Simulation summary

GGA-PBEsol run on Fe3Co3Mn2 (Pmmm), on the lattice of Fe3Co3Pt2 finished: net magnetization = 2.16 μ_B/atom
GGA-PBE run on Y9Co2As4 (P4/mbm) finished: net magnetization = 0.00 μ_B/atom
r²SCAN run on cesium nickel zinc fluoride Cs3Ni2ZnF9 (P6_3/mmc) finished: net magnetization = 0.27 μ_B/atom
PW91 run on chromium nitride CrN (I4/mmm) finished: net magnetization = 0.00 μ_B/atom
DFT-LDA run on FePd2Pt (Fmmm), spins ferromagnetic finished: net magnetization = 0.97 μ_B/atom
r²SCAN run on Eu-Cr-Mn-Bi compound Eu2CrMnBi4 (Imm2) finished: net magnetization = 0.05 μ_B/atom
GGA-PBE run on lithium nickel zirconium oxide Li2NiZrO4 (C2/m), uniaxial strain ∥ [010]: -2.4% finished: net magnetization = 0.25 μ_B/atom
GGA-PBE run on Mo9PtCoCu (P4mm) finished: net magnetization = 0.04 μ_B/atom
GGA-PBE run on lanthanum vanadium nickel arsenide La2V3Ni9As7 (P-6) finished: net magnetization = 0.00 μ_B/atom
DFT-LDA run on Ni-Pd compound Ni3Pd (Cmmm) finished: net magnetization = 0.44 μ_B/atom [observed: Ni0.75Pd0.25 (alloy, Fm-3m): saturation moment per atom 0.59 μB]
r²SCAN run on lutetium cobalt silicide Lu2Co3Si5 (Ibam) finished: net magnetization = 0.05 μ_B/atom
revTPSS run on Co-Cu compound CoCu (P3m1) finished: net magnetization = 0.81 μ_B/atom
GGA-PBEsol run on lithium manganese fluoride Li2MnF5 (C2/c), uniaxial strain ∥ [010]: -1% (remark: not the ground state) finished: net magnetization = 0.50 μ_B/atom
GGA-PBE run on manganese tin selenide MnSnSe3 (R3), uniaxial strain ∥ [0001]: -2% finished: net magnetization = 0.69 μ_B/atom
DFT-LDA run on calcium nickel oxide CaNi4O8 (R-3m), -1.2% biaxial strain parallel to (0001) finished: net magnetization = 0.13 μ_B/atom
r²SCAN run on MnPtO3 (R3c) finished: net magnetization = 0.00 μ_B/atom
r²SCAN run on fluorite-type CrH2 (remark: not the ground state) finished: net magnetization = 1.07 μ_B/atom
RPBE run on CrPS4 (C2/m), -2.25% biaxial strain in the (001) plane finished: net magnetization = 0.50 μ_B/atom
GGA-PBEsol run on ruthenium cobalt silicide RuCo3Si4 (R3), +3% biaxial strain parallel to (0001) finished: net magnetization = 0.00 μ_B/atom
GGA-PBEsol run on Ti-Fe compound TiFe2 (C2/m) (remark: not the ground state) finished: net magnetization = 0.00 μ_B/atom
r²SCAN run on Sr2HfRuO6 (I4/m), +1% biaxial strain in the (001) plane finished: net magnetization = 0.20 μ_B/atom
RPBE run on Heusler NiCo2Ge (Fm-3m) finished: net magnetization = 0.68 μ_B/atom
r²SCAN run on strontium vanadium manganese oxide Sr4VMn2O10 (I4/mmm) finished: net magnetization = 0.40 μ_B/atom
r²SCAN run on WVS2Se2 (P3m1) finished: net magnetization = 0.15 μ_B/atom